Computed values

crystal	symmetry	system	theory	remark	result	experiment
TaNbMo2	Fm-3m	on the lattice of TaWMo2	r²SCAN	-	electron-phonon interaction constant lambda 0.266; 300 K electron mean free path 16.95 nm	-
Na-Zn compound NaZn₃	Pm3̄m	-	r²SCAN	doubtful	density of states within about 0.2 eV of the Fermi energy 0.312 states/eV per atom; ⟨v_F⟩ 12.01 10⁵ m/s	-
antifluorite Li₂Se	Fm3̄m	-1% [111] uniaxial strain	PET-MAD-S 1.6 (machine-learned potential)	-	volume per atom 17.7 A^3/atom	unstrained Li2Se (Fm-3m): volume = 18.05 Å³/atom (diffraction)
TiSiC₂	P3m1	+1% [11̄00] uniaxial strain	MACE-MPA-0 (machine-learned potential)	-	volume per atom 11.7 A^3/atom	-
Na	P63/mmc	-	PET-OMAD-S (machine-learned potential)	-	energy relative to bcc -1.00 meV atom⁻¹	-
Cu2O	Pn-3m	-	PBEsol	without LO-TO splitting	highest Γ-point phonon frequency 654 cm⁻¹	highest zone-centre phonon = 605 cm⁻¹ (cuprite, single crystal, infrared reflectance with Kramers-Kronig transformation)
A15 Mo3Al	Pm-3n	on the lattice of Mo3Si	PBE	doubtful	density of states within about 0.2 eV of the Fermi energy 0.389 states/eV per atom	-
Sr₄SO₃	Pm3̄m	-	PET-OMAD-S+D3(BJ) (machine-learned potential)	doubtful: the cell and its end members may not have kept one structure	mixing enthalpy with respect to Fm3̄m SrO and Fm3̄m SrS 223.6 meV atom⁻¹	-
NbTiCAs	P4/mmm	-	PBEsol	-	lowest optical-branch frequency at the BZ center (negative for an imaginary mode) -151.0 cm⁻¹	-
rock-salt BaTe	Fm3̄m	-	PBEsol	-	enthalpy of formation -1.79 eV/atom	formation enthalpy = -64.4 kcal/mol (298 K)
zirconium tantalum carbide (Zr₂TaC₃)	I4/mmm	-	r²SCAN	doubtful: it includes the strain energy of another functional's geometry	enthalpy of formation -0.97 eV/atom	-
9R Li	-	-	PBEsol	-	volume per atom 20.2 A^3/atom	volume = 21.06 Å³/atom (20 K, diffraction)